Calculated properties

According to a study of an altermagnet's splitting in HSE06 (with r2SCAN's k-mesh correction), MnRuO4 (I4_1md) has an average altermagnetic spin splitting (HSE06) of 0.123 eV.
At the PBE level, NaNiF3 (Cmcm) shows an atomic volume of 11.6 A^3/atom. In the lab, it shows a volume of 11.26 Å³/atom (293 K, diffraction).
According to AFQMC on cohesion (with the RPA's size correction), Cs2NaInH6 (Fm-3m) has an AFQMC atomization energy per atom of 2.12 eV/atom and a relative correlation contribution to the cohesive energy of 34 %.
According to r²SCAN, BaCoMnOSe2 (P21/m) has a formation energy per atom of -1.55 eV/atom.
At the DD-RSH-CAM with spin-orbit coupling level, Cs2SiSe4 (C2/m) shows an offset of the lowest direct gap above the band gap calculated with DD-RSH-CAM of 0.04 eV.
At the r²SCAN level, CaLa2Au3Pb3 (Imm2) shows a computed electronic band gap of 0.00 eV.
According to r²SCAN, Y5Sn3 (P63/mcm) has an atomic volume of 28.6 A^3/atom. When it is measured, the volume is 28.03 Å³/atom (diffraction).
At the PBE level, Li3PS4 (I-43m) shows a formation energy per atom of -0.87 eV/atom.